Computed values

HSE06 gives Ga on the Al site (site 6 of 7) in Al₄Mo in No. 8 (site fraction 1/24) an energy of substitution of 0.03 eV.
MACE-MPA-0 (machine-learned potential) predicts that the (0 0 1) face of CuPtSb in No. 64 (t_film = 12.9 Å) has an E_surf of 1.02 J m⁻².
HSE06 predicts that the (11-20) face of SiSrZn in No. 194 (t_film = 6.4 Å) has an ionization potential of 3.74 eV.
PBEsol gives P on the Se site in ordered Mg₀.₇₅Cd₀.₂₅Se in No. 215 (site fraction 1/16) an energy of substitution of 2.86 eV.
rVV10 gives a 2D slab of F₆NiSn₂ in No. 147 (2L) a magnetization M of 0.22 μ_B/atom.
HSE06 predicts that Cd₂Se₃Zn in No. 44 has a calculated energy gap of 1.65 eV. Experiment gives Cd2Se3Zn (alloy, P63mc) a band gap of 1.99 eV (295 K, photoluminescence).
r²SCAN predicts that Br on the I site (4-fold site) in BaI₂ (barium iodide) in No. 157 (site fraction 1/18) has an a-axis lattice constant of 9.188 Å, a unit-cell parameter c of 5.214 Å, a mean dopant-site bond length (CN = 4) of 3.350 Å and a relative change in volume per atom of -1.180 %.
PET-OMat-S (machine-learned potential) gives AgInZrTe3 in P21/m a heat of formation of -0.54 eV/atom.
r²SCAN gives a (100) film of ZrVSb (about 8 Å thick (on the ordered crystal's own axes), with As for the outermost Sb) (remark: doubtful: the cells may be in different spin or electronic states, so their differences needn't come from the stated change) a workfunction of 3.81 eV.
r²SCAN predicts that Al₅CuRh₄ in No. 123 has an a-axis lattice constant of 2.964 Å and a unit-cell parameter c of 14.97 Å.
r²SCAN predicts that Cu₂In₂S₃Te in No. 5 has an a-axis lattice constant of 12.78 Å, a unit-cell parameter b of 5.713 Å, a unit-cell parameter c of 5.679 Å and a lattice parameter β (conventional cell) of 116.2 deg.
rVV10 gives a neutral Cu-on-Ge antisite in Cu5Ge in Cmmm (36-atom cell) a DOS near E_F (about ±0.4 eV) of 0.319 states/eV per atom.